First-principles data

Q: What does GGA-PBEsol give for cubic GaAgLa₂ (space group Fm3̄m, #225)?
A: The density of states within about 0.2 eV of the Fermi level is 1.109 states/eV per atom, the mean Fermi velocity is 2.864 10⁵ m/s, the shear modulus (Hill average) is 15.77 GPa, the Young's modulus (Hill average) is 43.32 GPa, the elastic constant C11 is 66.15 GPa and the elastic constant C12 is 52.25 GPa.

Q: What does GGA-PBEsol give for monoclinic Al₄CuRu (space group C2/m, #12)?
A: The density of states within about 0.2 eV of the Fermi level is 0.224 states/eV per atom.

Task: estimate the HSE result for Mg2LaTaO6 (space group R-3).
Answer: calculated band gap 5.90 eV

Q: What does WC give for tetragonal Li₈Si (space group I4/mmm, #139) (remark: doubtful: it includes the strain energy of another functional's geometry)?
A: The formation energy is -0.09 eV per atom.

Q: What does v2-sregTM give for tetragonal Fe₂YGeP (space group I4mm, #107) (uniaxial strain ε = -2.4% along [110])?
A: The density of states within about 0.2 eV of the Fermi level is 0.595 states/eV per atom.

Task: estimate the BEEF-vdW result for CsPrS2 (space group R-3m).
Answer: magnetic moment 0.50 μB per atom

Task: estimate the PET-OMAD-S (machine-learned potential) result for scheelite hafnium germanate (+2.25% shear, axes [110] and [001]).
Answer: energy relative to the unstrained cell 1.221 meV/atom and shear stress 1.708 GPa

Q: What does r2SCAN+D3(BJ) give for C6H6O4 (space group P21) (remark: doubtful: the cell isn't fully relaxed)?
A: The volume is 9.2 Å³ per atom.
Experimentally, it has a volume of 9.73 Å³/atom (173 K, diffraction).

Task: estimate the r²SCAN result for orthorhombic Sn₂In₆Ag₂AuCu₅ (space group Fmm2, #42).
Answer: longest distance from Ag to its first shell of neighbours 3.071 Å

Q: What does MACE-MPA-0 (machine-learned potential) give for tetragonal ZrPr₂O₂ (space group I4/mmm, #139)?
A: The volume is 23.1 Å³ per atom.

Q: What does GGA-PBEsol give for cubic Lu₄NO₃ (space group Pm3̄m, #221) (at the lattice parameters of Sc₄NO₃)?
A: The bulk modulus is 341 GPa.

Task: estimate the PET-MAD-S 1.6 (machine-learned potential) result for Sc2BiSe (space group R3m).
Answer: volume 23.5 Å³ per atom

Task: estimate the r2SCAN+rVV10 result for tetragonal PtBaK₂O₄ (space group I4̄m2, #119) (remark: doubtful: a missing or small moment may come from starting with too little spin, or none).
Answer: density of states within about 0.2 eV of the Fermi level 1.386 states/eV per atom

Q: What does SevenNet-0 (machine-learned potential) give for BaMnO2 (space group P3121)?
A: The elastic constant C44 is 24.17 GPa, the Poisson's ratio (Hill average) is 0.344, the longitudinal speed of sound in a polycrystal is 4.389 km/s, the transverse speed of sound in a polycrystal is 2.143 km/s and the elastic Debye temperature is 270.5 K.

Q: What does OFR2 give for hexagonal Au₂SrBaSi₂ (space group P6̄m2, #187) (remark: doubtful: it includes the strain energy of another functional's geometry)?
A: The formation energy is -0.66 eV per atom.

Q: What does LDA give for YVNi2Sn2 (space group R3m) (remark: doubtful: it includes the strain energy of another functional's geometry)?
A: The formation energy is -0.46 eV per atom.

Task: estimate the SevenNet-l3i5 (machine-learned potential) result for cubic TiSc₃O (space group Pm3̄m, #221) (remark: not the ground state; without LO-TO splitting).
Answer: highest zone-center phonon 213 cm⁻¹

Q: What does PET-OMat-S (machine-learned potential) give for tetragonal Ir₆MnRu (space group P4/mmm, #123)?
A: The shear modulus (Hill average) is 192.8 GPa, the Young's modulus (Hill average) is 469.1 GPa, the highest zone-centre vibration of the computed cell is 235.6 cm⁻¹, the Poisson's ratio (Hill average) is 0.217, the longitudinal speed of sound in a polycrystal is 5.271 km/s and the transverse speed of sound in a polycrystal is 3.170 km/s.

Q: What does GGA-PBEsol give for trigonal VZr₃C₂P₂ (space group P3̄m1, #164)?
A: The density of states within about 0.4 eV of the Fermi level is 0.427 states/eV per atom.

Task: estimate the GGA-PBEsol result for monoclinic Pt₇Cr₃ (space group C2/m, #12).
Answer: volume 14.3 Å³ per atom

Task: estimate the GGA-PBEsol result for triclinic GaSc₂YN₄ (space group P1, #1) (P1 ordered phase, 54% dissimilar pairs) (remark: doubtful: it relaxed to a cell whose proportions differ from the given one's by over 8%).
Answer: volume 11.6 Å³ per atom

Q: What does MS-PBEl give for monoclinic PtC₂O₄ (space group P2₁/c, #14)?
A: The calculated band gap is 1.60 eV.

Q: What does GGA-PBEsol give for cubic IrGe (space group F4̄3m, #216) (remark: without LO-TO splitting)?
A: The highest zone-center phonon is 270 cm⁻¹.

Q: What does PBEsol+D3(BJ) give for orthorhombic ZnBa₂O₃ (space group Immm, #71) (uniaxial strain ε = +1% along [100])?
A: The hole mass (harmonic mean over directions) is 1.427 m_e, the energy relative to the unstrained cell is 0.522 meV/atom and the uniaxial stress, positive in tension is 1.000 GPa.